Simulation summary

## BaLa3Ru7IrB8 (P-1)
r2SCAN results
Young's modulus: 157 GPa

## paraelectric SbSI (Pnma)
HSE06 results
theoretical band gap: 2.27 eV
measured: band gap = 1.88 eV

## antiperovskite Sc3InN
r2SCAN results
net moment: 0.00 μB per atom

## Cs3Ta2As4O12Cl (P2_1/c)
HSE06 results
theoretical least direct gap: 4.41 eV
theoretical band gap with spin-orbit coupling: 4.36 eV

## GeNb2Te4 (P-1)
r²SCAN+rVV10 results
net moment: 0.00 μB per atom

## Mn5Co24 (I-43m), (100) surface
r2SCAN results
surface energy: 2.41 J/m²

## LaAu3O6 (P2_1/m)
r2SCAN results
density: 9.62 g/cm³
energy above competing phases: -46 meV/atom
cohesive energy: 4.29 eV/atom

## GaAlSe3 (I41/amd)
r²SCAN+rVV10 results
volume: 24.9 Å³ per atom

## TlV4Se6S2 (Cm)
r2SCAN results
remark: the magnetic order is undecided
largest atomic moment: 1.44 μB
magnetisation: 0.18 T
size of the spin polarisation at Fermi level: 56 %
lead of parallel spins over the best other order: 1 meV per magnetic atom

## Na2Tb3Mg2Zr2B8 (P-3m1)
r2SCAN results
volume: 16.0 Å³ per atom

## La2B8O15 (P2/c), (100) slab
r2SCAN results
surface energy: 1.07 J/m²

## MgZn2-type ScFe2
r2SCAN results
net moment: 1.14 μB per atom
measured: net moment = 0.773 μB/atom (at 4 K, from magnetisation isotherms, on a powder)